First-principles data

crystal; space group; method; elastic constant C44 [GPa]; Poisson's ratio (Hill average); longitudinal speed of sound in a polycrystal [km/s]; transverse speed of sound in a polycrystal [km/s]; elastic Debye temperature [K]; experimental value
LuSi2NbO8; I-4m2; MACE-MPA-0+D3(BJ) (machine-learned potential); 88.00; 0.306; 7.686; 4.064; 608.3; -
fcc copper; -; GGA-PBEsol; 92.31; 0.341; 5.126; 2.516; 374.5; C44 75.4 GPa (at room temperature, by averaging published measurements, on single crystals), Poisson's ratio 0.343 (A1 (fcc)), longitudinal speed of sound 5.01 km/s (approximate), transverse speed of sound 2300 m/s (fcc), Debye temperature 344 K (fcc, 0 K, from elastic constants)